{"formula": "antiperovskite BiSr3N", "case": "temperature: 300", "xc": "Boltzmann equation in PBEsol", "mean κ_L at 300 K (BTE, PBEsol) [W/mK]": 2.92, "smallest principal value of the PBEsol BTE lattice thermal conductivity tensor at 300 K [W/mK]": 2.92, "max/min anisotropy ratio of κ_lat at 300 K from Boltzmann transport calculations using the PBEsol functional": 1.00, "average phonon linewidth-to-frequency ratio at 300 K from the Boltzmann transport equation with PBEsol [%]": 3.47, "κ_C/(κ_P + κ_C) at T = 300 K (PBEsol phonon BTE) [%]": 7.54}
{"formula": "orthorhombic CuCsO2", "sg": "Cmcm, orthorhombic", "case": "temperature: 300", "xc": "Boltzmann equation in PBEsol", "mean κ_L at 300 K (BTE, PBEsol) [W/mK]": 3.70, "smallest principal value of the PBEsol BTE lattice thermal conductivity tensor at 300 K [W/mK]": 0.95, "max/min anisotropy ratio of κ_lat at 300 K from Boltzmann transport calculations using the PBEsol functional": 9.51, "average phonon linewidth-to-frequency ratio at 300 K from the Boltzmann transport equation with PBEsol [%]": 4.97, "κ_C/(κ_P + κ_C) at T = 300 K (PBEsol phonon BTE) [%]": 7.26}
{"formula": "rhombohedral CrSc3O6", "sg": "R-3, rhombohedral", "case": "temperature: 300, grain: 20", "xc": "Boltzmann equation in PBEsol", "remark": "without scattering by spins", "mean κ_L at 300 K (BTE, PBEsol) [W/mK]": 17.03, "smallest principal value of the PBEsol BTE lattice thermal conductivity tensor at 300 K [W/mK]": 15.70, "max/min anisotropy ratio of κ_lat at 300 K from Boltzmann transport calculations using the PBEsol functional": 1.13, "mean phonon thermal conductivity κ_ph at 300 K and 20 nm grain size from the Boltzmann transport equation with PBEsol force constants [W/mK]": 5.76}
{"formula": "half-Heusler SnPtZr", "case": "temperature: 300", "xc": "Boltzmann equation in PBEsol", "mean κ_L at 300 K (BTE, PBEsol) [W/mK]": 16.88, "smallest principal value of the PBEsol BTE lattice thermal conductivity tensor at 300 K [W/mK]": 16.88, "max/min anisotropy ratio of κ_lat at 300 K from Boltzmann transport calculations using the PBEsol functional": 1.00, "average phonon linewidth-to-frequency ratio at 300 K from the Boltzmann transport equation with PBEsol [%]": 0.36, "κ_C/(κ_P + κ_C) at T = 300 K (PBEsol phonon BTE) [%]": 0.38}
{"formula": "tetragonal Ta2Ba3O8", "sg": "I41/a, tetragonal", "case": "temperature: 300", "xc": "Boltzmann equation in PBEsol", "mean κ_L at 300 K (BTE, PBEsol) [W/mK]": 1.46, "smallest principal value of the PBEsol BTE lattice thermal conductivity tensor at 300 K [W/mK]": 1.36, "max/min anisotropy ratio of κ_lat at 300 K from Boltzmann transport calculations using the PBEsol functional": 1.12, "average phonon linewidth-to-frequency ratio at 300 K from the Boltzmann transport equation with PBEsol [%]": 3.46, "κ_C/(κ_P + κ_C) at T = 300 K (PBEsol phonon BTE) [%]": 33.78}
{"formula": "chalcopyrite CdSiSb2", "case": "temperature: 300", "xc": "Boltzmann equation in PBEsol", "mean κ_L at 300 K (BTE, PBEsol) [W/mK]": 5.22, "smallest principal value of the PBEsol BTE lattice thermal conductivity tensor at 300 K [W/mK]": 4.96, "max/min anisotropy ratio of κ_lat at 300 K from Boltzmann transport calculations using the PBEsol functional": 1.08, "average phonon linewidth-to-frequency ratio at 300 K from the Boltzmann transport equation with PBEsol [%]": 1.17, "κ_C/(κ_P + κ_C) at T = 300 K (PBEsol phonon BTE) [%]": 1.83}
{"formula": "ferroelectric lithium tantalate", "case": "temperature: 300", "xc": "Boltzmann equation in PBEsol", "mean κ_L at 300 K (BTE, PBEsol) [W/mK]": 5.85, "smallest principal value of the PBEsol BTE lattice thermal conductivity tensor at 300 K [W/mK]": 5.22, "max/min anisotropy ratio of κ_lat at 300 K from Boltzmann transport calculations using the PBEsol functional": 1.36, "average phonon linewidth-to-frequency ratio at 300 K from the Boltzmann transport equation with PBEsol [%]": 2.90, "κ_C/(κ_P + κ_C) at T = 300 K (PBEsol phonon BTE) [%]": 7.00, "measured": "thermal conductivity 4.2 W/(m K) (single crystal)"}
{"formula": "wurtzite CdS", "sg": "P63mc", "case": "temperature: 300", "xc": "Boltzmann equation in PBEsol", "mean κ_L at 300 K (BTE, PBEsol) [W/mK]": 12.61, "smallest principal value of the PBEsol BTE lattice thermal conductivity tensor at 300 K [W/mK]": 12.22, "max/min anisotropy ratio of κ_lat at 300 K from Boltzmann transport calculations using the PBEsol functional": 1.10, "average phonon linewidth-to-frequency ratio at 300 K from the Boltzmann transport equation with PBEsol [%]": 0.78, "κ_C/(κ_P + κ_C) at T = 300 K (PBEsol phonon BTE) [%]": 0.33, "measured": "thermal conductivity 20 W/(m K) (283 K, handbook value)"}
{"formula": "rutile GeO2", "sg": "P42/mnm", "case": "temperature: 300", "xc": "Boltzmann equation in PBEsol", "mean κ_L at 300 K (BTE, PBEsol) [W/mK]": 41.14, "smallest principal value of the PBEsol BTE lattice thermal conductivity tensor at 300 K [W/mK]": 34.06, "max/min anisotropy ratio of κ_lat at 300 K from Boltzmann transport calculations using the PBEsol functional": 1.62, "average phonon linewidth-to-frequency ratio at 300 K from the Boltzmann transport equation with PBEsol [%]": 0.91, "κ_C/(κ_P + κ_C) at T = 300 K (PBEsol phonon BTE) [%]": 0.59, "measured": "GeO2 (P42/mnm): thermal conductivity 52.9 W/(m K) (film, 1100 nm, along c, 300 K, time-domain thermoreflectance)"}
{"formula": "Li2MgSiS4", "sg": "Pmn21", "case": "temperature: 300", "xc": "Boltzmann equation in PBEsol", "mean κ_L at 300 K (BTE, PBEsol) [W/mK]": 7.28, "smallest principal value of the PBEsol BTE lattice thermal conductivity tensor at 300 K [W/mK]": 4.63, "max/min anisotropy ratio of κ_lat at 300 K from Boltzmann transport calculations using the PBEsol functional": 1.86, "average phonon linewidth-to-frequency ratio at 300 K from the Boltzmann transport equation with PBEsol [%]": 1.20, "κ_C/(κ_P + κ_C) at T = 300 K (PBEsol phonon BTE) [%]": 2.19}
{"formula": "grossite CA2", "case": "temperature: 300", "xc": "Boltzmann equation in PBEsol", "mean κ_L at 300 K (BTE, PBEsol) [W/mK]": 5.61, "smallest principal value of the PBEsol BTE lattice thermal conductivity tensor at 300 K [W/mK]": 4.20, "max/min anisotropy ratio of κ_lat at 300 K from Boltzmann transport calculations using the PBEsol functional": 1.79, "average phonon linewidth-to-frequency ratio at 300 K from the Boltzmann transport equation with PBEsol [%]": 2.16, "κ_C/(κ_P + κ_C) at T = 300 K (PBEsol phonon BTE) [%]": 13.76}
{"formula": "Mg2ScCr3S8", "sg": "R-3m", "case": "temperature: 300", "xc": "Boltzmann equation in PBEsol", "remark": "without scattering by spins", "mean κ_L at 300 K (BTE, PBEsol) [W/mK]": 11.65, "smallest principal value of the PBEsol BTE lattice thermal conductivity tensor at 300 K [W/mK]": 11.57, "max/min anisotropy ratio of κ_lat at 300 K from Boltzmann transport calculations using the PBEsol functional": 1.02}
{"formula": "stannite CdCu2SiTe4", "sg": "I-42m, tetragonal", "case": "temperature: 300", "xc": "Boltzmann equation in PBEsol", "mean κ_L at 300 K (BTE, PBEsol) [W/mK]": 5.28, "smallest principal value of the PBEsol BTE lattice thermal conductivity tensor at 300 K [W/mK]": 4.53, "max/min anisotropy ratio of κ_lat at 300 K from Boltzmann transport calculations using the PBEsol functional": 1.25, "average phonon linewidth-to-frequency ratio at 300 K from the Boltzmann transport equation with PBEsol [%]": 1.47, "κ_C/(κ_P + κ_C) at T = 300 K (PBEsol phonon BTE) [%]": 1.67}
{"formula": "orthorhombic Ga2ZnGeN4", "sg": "Pmn21, orthorhombic", "case": "temperature: 300, grain: 20", "xc": "Boltzmann equation in PBEsol", "mean κ_L at 300 K (BTE, PBEsol) [W/mK]": 92.60, "smallest principal value of the PBEsol BTE lattice thermal conductivity tensor at 300 K [W/mK]": 89.20, "max/min anisotropy ratio of κ_lat at 300 K from Boltzmann transport calculations using the PBEsol functional": 1.09, "average phonon linewidth-to-frequency ratio at 300 K from the Boltzmann transport equation with PBEsol [%]": 0.43, "κ_C/(κ_P + κ_C) at T = 300 K (PBEsol phonon BTE) [%]": 0.23, "mean phonon thermal conductivity κ_ph at 300 K and 20 nm grain size from the Boltzmann transport equation with PBEsol force constants [W/mK]": 9.67}
{"formula": "monoclinic Ga2MgTe2Se2", "sg": "C2, monoclinic", "case": "temperature: 300", "xc": "Boltzmann equation in PBEsol", "mean κ_L at 300 K (BTE, PBEsol) [W/mK]": 3.56, "smallest principal value of the PBEsol BTE lattice thermal conductivity tensor at 300 K [W/mK]": 3.13, "max/min anisotropy ratio of κ_lat at 300 K from Boltzmann transport calculations using the PBEsol functional": 1.28, "average phonon linewidth-to-frequency ratio at 300 K from the Boltzmann transport equation with PBEsol [%]": 1.10, "κ_C/(κ_P + κ_C) at T = 300 K (PBEsol phonon BTE) [%]": 2.00}
{"formula": "wolframite-type zinc molybdate", "case": "temperature: 300", "xc": "Boltzmann equation in PBEsol", "mean κ_L at 300 K (BTE, PBEsol) [W/mK]": 3.53, "smallest principal value of the PBEsol BTE lattice thermal conductivity tensor at 300 K [W/mK]": 1.87, "max/min anisotropy ratio of κ_lat at 300 K from Boltzmann transport calculations using the PBEsol functional": 2.81, "average phonon linewidth-to-frequency ratio at 300 K from the Boltzmann transport equation with PBEsol [%]": 3.17, "κ_C/(κ_P + κ_C) at T = 300 K (PBEsol phonon BTE) [%]": 12.14}
{"formula": "MgCo2Mn2O8", "sg": "Imm2", "case": "temperature: 300", "xc": "Boltzmann equation in PBEsol", "remark": "without scattering by spins", "mean κ_L at 300 K (BTE, PBEsol) [W/mK]": 33.61, "smallest principal value of the PBEsol BTE lattice thermal conductivity tensor at 300 K [W/mK]": 31.48, "max/min anisotropy ratio of κ_lat at 300 K from Boltzmann transport calculations using the PBEsol functional": 1.14}
{"formula": "orthorhombic TaBa3As3O", "sg": "Pnma, orthorhombic", "case": "temperature: 300", "xc": "Boltzmann equation in PBEsol", "mean κ_L at 300 K (BTE, PBEsol) [W/mK]": 1.80, "smallest principal value of the PBEsol BTE lattice thermal conductivity tensor at 300 K [W/mK]": 1.18, "max/min anisotropy ratio of κ_lat at 300 K from Boltzmann transport calculations using the PBEsol functional": 1.91, "average phonon linewidth-to-frequency ratio at 300 K from the Boltzmann transport equation with PBEsol [%]": 1.42, "κ_C/(κ_P + κ_C) at T = 300 K (PBEsol phonon BTE) [%]": 7.30}
{"formula": "cubic BeCd3Te4", "sg": "P-43m, cubic", "case": "temperature: 300", "xc": "Boltzmann equation in PBEsol", "mean κ_L at 300 K (BTE, PBEsol) [W/mK]": 4.62, "smallest principal value of the PBEsol BTE lattice thermal conductivity tensor at 300 K [W/mK]": 4.62, "max/min anisotropy ratio of κ_lat at 300 K from Boltzmann transport calculations using the PBEsol functional": 1.00, "average phonon linewidth-to-frequency ratio at 300 K from the Boltzmann transport equation with PBEsol [%]": 1.24, "κ_C/(κ_P + κ_C) at T = 300 K (PBEsol phonon BTE) [%]": 2.19}
{"formula": "melilite-type ZnBa2Ge2O7", "case": "temperature: 300", "xc": "Boltzmann equation in PBEsol", "mean κ_L at 300 K (BTE, PBEsol) [W/mK]": 1.87, "smallest principal value of the PBEsol BTE lattice thermal conductivity tensor at 300 K [W/mK]": 1.60, "max/min anisotropy ratio of κ_lat at 300 K from Boltzmann transport calculations using the PBEsol functional": 1.25, "average phonon linewidth-to-frequency ratio at 300 K from the Boltzmann transport equation with PBEsol [%]": 3.80, "κ_C/(κ_P + κ_C) at T = 300 K (PBEsol phonon BTE) [%]": 17.69}
{"formula": "tetragonal ordered Mg0.5Hg0.5Te", "sg": "I-42d, tetragonal", "case": "temperature: 300", "xc": "Boltzmann equation in PBEsol", "mean κ_L at 300 K (BTE, PBEsol) [W/mK]": 0.90, "smallest principal value of the PBEsol BTE lattice thermal conductivity tensor at 300 K [W/mK]": 0.90, "max/min anisotropy ratio of κ_lat at 300 K from Boltzmann transport calculations using the PBEsol functional": 1.01, "average phonon linewidth-to-frequency ratio at 300 K from the Boltzmann transport equation with PBEsol [%]": 4.03, "κ_C/(κ_P + κ_C) at T = 300 K (PBEsol phonon BTE) [%]": 8.75}
{"formula": "orthorhombic GaZnAgTe3", "sg": "C2221, orthorhombic", "case": "temperature: 300", "xc": "Boltzmann equation in PBEsol", "mean κ_L at 300 K (BTE, PBEsol) [W/mK]": 3.62, "smallest principal value of the PBEsol BTE lattice thermal conductivity tensor at 300 K [W/mK]": 3.11, "max/min anisotropy ratio of κ_lat at 300 K from Boltzmann transport calculations using the PBEsol functional": 1.27, "average phonon linewidth-to-frequency ratio at 300 K from the Boltzmann transport equation with PBEsol [%]": 1.91, "κ_C/(κ_P + κ_C) at T = 300 K (PBEsol phonon BTE) [%]": 3.24}
{"formula": "triclinic Al3Sr3N5", "sg": "P-1, triclinic", "case": "temperature: 300", "xc": "Boltzmann equation in PBEsol", "mean κ_L at 300 K (BTE, PBEsol) [W/mK]": 4.71, "smallest principal value of the PBEsol BTE lattice thermal conductivity tensor at 300 K [W/mK]": 4.15, "max/min anisotropy ratio of κ_lat at 300 K from Boltzmann transport calculations using the PBEsol functional": 1.36, "average phonon linewidth-to-frequency ratio at 300 K from the Boltzmann transport equation with PBEsol [%]": 1.50, "κ_C/(κ_P + κ_C) at T = 300 K (PBEsol phonon BTE) [%]": 8.00}
{"formula": "Zn3Te2Se", "sg": "Cc", "case": "temperature: 300", "xc": "Boltzmann equation in PBEsol", "mean κ_L at 300 K (BTE, PBEsol) [W/mK]": 9.87, "smallest principal value of the PBEsol BTE lattice thermal conductivity tensor at 300 K [W/mK]": 9.22, "max/min anisotropy ratio of κ_lat at 300 K from Boltzmann transport calculations using the PBEsol functional": 1.11, "average phonon linewidth-to-frequency ratio at 300 K from the Boltzmann transport equation with PBEsol [%]": 1.03, "κ_C/(κ_P + κ_C) at T = 300 K (PBEsol phonon BTE) [%]": 1.73}
{"formula": "xenotime-type lutetium arsenate", "case": "temperature: 300", "xc": "Boltzmann equation in PBEsol", "mean κ_L at 300 K (BTE, PBEsol) [W/mK]": 9.51, "smallest principal value of the PBEsol BTE lattice thermal conductivity tensor at 300 K [W/mK]": 8.70, "max/min anisotropy ratio of κ_lat at 300 K from Boltzmann transport calculations using the PBEsol functional": 1.28, "average phonon linewidth-to-frequency ratio at 300 K from the Boltzmann transport equation with PBEsol [%]": 1.56, "κ_C/(κ_P + κ_C) at T = 300 K (PBEsol phonon BTE) [%]": 3.15}
{"formula": "cubic nickel(II) orthosilicate (Ni2SiO4)", "sg": "Fd-3m, cubic", "case": "temperature: 300", "xc": "Boltzmann equation in PBEsol", "remark": "without scattering by spins", "mean κ_L at 300 K (BTE, PBEsol) [W/mK]": 22.00, "smallest principal value of the PBEsol BTE lattice thermal conductivity tensor at 300 K [W/mK]": 22.00, "max/min anisotropy ratio of κ_lat at 300 K from Boltzmann transport calculations using the PBEsol functional": 1.00}
{"formula": "wurtzite-derived Mg2SbN3", "case": "temperature: 300", "xc": "Boltzmann equation in PBEsol", "mean κ_L at 300 K (BTE, PBEsol) [W/mK]": 37.21, "smallest principal value of the PBEsol BTE lattice thermal conductivity tensor at 300 K [W/mK]": 33.73, "max/min anisotropy ratio of κ_lat at 300 K from Boltzmann transport calculations using the PBEsol functional": 1.29, "average phonon linewidth-to-frequency ratio at 300 K from the Boltzmann transport equation with PBEsol [%]": 0.53, "κ_C/(κ_P + κ_C) at T = 300 K (PBEsol phonon BTE) [%]": 0.41}
{"formula": "triclinic V4MgCu3O14", "sg": "P1, triclinic", "case": "temperature: 300", "xc": "Boltzmann equation in PBEsol", "remark": "without scattering by spins", "mean κ_L at 300 K (BTE, PBEsol) [W/mK]": 1.55, "smallest principal value of the PBEsol BTE lattice thermal conductivity tensor at 300 K [W/mK]": 0.85, "max/min anisotropy ratio of κ_lat at 300 K from Boltzmann transport calculations using the PBEsol functional": 2.23}
{"formula": "orthorhombic Y2TeSe2", "sg": "Immm, orthorhombic", "case": "temperature: 300", "xc": "Boltzmann equation in PBEsol", "mean κ_L at 300 K (BTE, PBEsol) [W/mK]": 3.36, "smallest principal value of the PBEsol BTE lattice thermal conductivity tensor at 300 K [W/mK]": 1.74, "max/min anisotropy ratio of κ_lat at 300 K from Boltzmann transport calculations using the PBEsol functional": 2.61, "average phonon linewidth-to-frequency ratio at 300 K from the Boltzmann transport equation with PBEsol [%]": 4.60, "κ_C/(κ_P + κ_C) at T = 300 K (PBEsol phonon BTE) [%]": 3.36}
{"formula": "Ga4AsP3", "sg": "P-43m", "case": "temperature: 300", "xc": "Boltzmann equation in PBEsol", "mean κ_L at 300 K (BTE, PBEsol) [W/mK]": 43.75, "smallest principal value of the PBEsol BTE lattice thermal conductivity tensor at 300 K [W/mK]": 43.75, "max/min anisotropy ratio of κ_lat at 300 K from Boltzmann transport calculations using the PBEsol functional": 1.00, "average phonon linewidth-to-frequency ratio at 300 K from the Boltzmann transport equation with PBEsol [%]": 0.50, "κ_C/(κ_P + κ_C) at T = 300 K (PBEsol phonon BTE) [%]": 0.45}
{"formula": "tetragonal BeAg2SiTe4", "sg": "I-4, tetragonal", "case": "temperature: 300", "xc": "Boltzmann equation in PBEsol", "mean κ_L at 300 K (BTE, PBEsol) [W/mK]": 2.18, "smallest principal value of the PBEsol BTE lattice thermal conductivity tensor at 300 K [W/mK]": 1.91, "max/min anisotropy ratio of κ_lat at 300 K from Boltzmann transport calculations using the PBEsol functional": 1.21, "average phonon linewidth-to-frequency ratio at 300 K from the Boltzmann transport equation with PBEsol [%]": 2.01, "κ_C/(κ_P + κ_C) at T = 300 K (PBEsol phonon BTE) [%]": 3.35}
{"formula": "tetragonal copper aluminum telluride (CuAlTe2)", "sg": "I-42d, tetragonal", "case": "temperature: 300", "xc": "Boltzmann equation in PBEsol", "mean κ_L at 300 K (BTE, PBEsol) [W/mK]": 11.74, "smallest principal value of the PBEsol BTE lattice thermal conductivity tensor at 300 K [W/mK]": 11.61, "max/min anisotropy ratio of κ_lat at 300 K from Boltzmann transport calculations using the PBEsol functional": 1.02, "average phonon linewidth-to-frequency ratio at 300 K from the Boltzmann transport equation with PBEsol [%]": 1.01, "κ_C/(κ_P + κ_C) at T = 300 K (PBEsol phonon BTE) [%]": 0.88, "measured": "thermal conductivity 3.2 W/(m K) (chalcopyrite)"}